γ-TeO2, H_O (next to 1 Te), site fraction 1/16 | HSE | theoretical widest gap near the Fermi level 1.841 eV | theoretical gap between filled and empty levels 1.150 eV | net spin moment of the cell 1 μB | largest spin moment on one atom 0.390 μB [measured: undoped TeO2 (α, P41212): optical gap = 3.75 eV]
Ga2O3 (R3m, #160), Si_Ga (5-fold site), site fraction 1/14 | WC | theoretical widest gap near the Fermi level 1.831 eV | theoretical gap between filled and empty levels 0.000 eV [measured: undoped Ga2O3 (phase not stated): band gap = 4.6 eV (probably optical gap)]
Zn3Cd2Se5 (R3m, #160), neutral v_Se (site 2 of 5), calculated in a cell of 40 atoms | HSE | theoretical widest gap near the Fermi level 1.916 eV | theoretical gap between filled and empty levels 1.916 eV
Sn4TiS5Se5, neutral v_Se (site 1 of 5) in a sheet, calculated in a cell of 30 atoms | HSE | theoretical widest gap near the Fermi level 0.980 eV | theoretical gap between filled and empty levels 0.980 eV
MnLaO3 (Pnma, #62) | LC-ωPBE (remark: doubtful: it relaxed to a cell whose proportions differ from the given one's by over 8%) | theoretical widest gap near the Fermi level 6.492 eV | theoretical gap between filled and empty levels 6.492 eV | largest spin moment on one atom 3.436 μB [measured: band gap = 1.3 eV (orthorhombic perovskite), ordered moment = 3.7 μB (orthorhombic, for Mn, 4.2 K)]
AgC4N3 (Cm) | N12-SX | theoretical widest gap near the Fermi level 4.648 eV | theoretical gap between filled and empty levels 4.648 eV
CsBC2F8 (P21/m), Br substituting for F (site 2 of 5), 1 in 16 | r²SCAN | theoretical widest gap near the Fermi level 5.670 eV | theoretical gap between filled and empty levels 5.670 eV
PbLiBr3 (P2_1/m, #11), Na_Li, site fraction 1/6 | r2SCAN+SOC | theoretical widest gap near the Fermi level 2.787 eV | theoretical gap between filled and empty levels 2.787 eV
Lu2O2S (P-3m1, #164), neutral O_i, calculated in a cell of 30 atoms | optB88-vdW | theoretical widest gap near the Fermi level 2.514 eV | theoretical gap between filled and empty levels 2.514 eV [measured: Lu2O2S (P-3m1): optical gap = 4.48 eV (at an unstated temperature, by diffuse reflectance, on a powder)]
Ga8Te3S5 (P1, #1) | HSE06+D3(BJ) | theoretical widest gap near the Fermi level 1.177 eV | theoretical gap between filled and empty levels 1.177 eV
ZnIrBa2O6 (Fm-3m, #225) | revM06 (remark: not the ground state) | theoretical widest gap near the Fermi level 3.401 eV | theoretical gap between filled and empty levels 3.401 eV | largest spin moment on one atom 1.735 μB
In2CdS2Se2 (C2, #5), neutral v_Cd, calculated in a cell of 35 atoms | HSE | theoretical widest gap near the Fermi level 1.150 eV | theoretical gap between filled and empty levels 0.541 eV | net spin moment of the cell 2 μB | largest spin moment on one atom 0.449 μB [measured: undoped In2CdS2Se2 (phase not stated): band gap = 1.95 eV (298 K)]
ZnTl2MgF6 (Fm-3m, #225), Cu_Zn, site fraction 1/4 | r²SCAN (remark: doubtful: the run may have ended in a false, metastable or unconverged electronic or spin state) | theoretical widest gap near the Fermi level 3.716 eV | theoretical gap between filled and empty levels 0.000 eV
Cs3PS3 (R3m, #160), neutral Cs_i, calculated in a cell of 56 atoms | r2SCANh | theoretical widest gap near the Fermi level 1.531 eV | theoretical gap between filled and empty levels 1.314 eV | net spin moment of the cell 1 μB | largest spin moment on one atom 0.230 μB
In3Ga4PAs6 (P1) | HSE | theoretical widest gap near the Fermi level 0.909 eV | theoretical gap between filled and empty levels 0.909 eV
BaAu2P4 (Fddd), Sb substituting for P, 1 in 16 | B3LYP | theoretical widest gap near the Fermi level 1.192 eV | theoretical gap between filled and empty levels 1.192 eV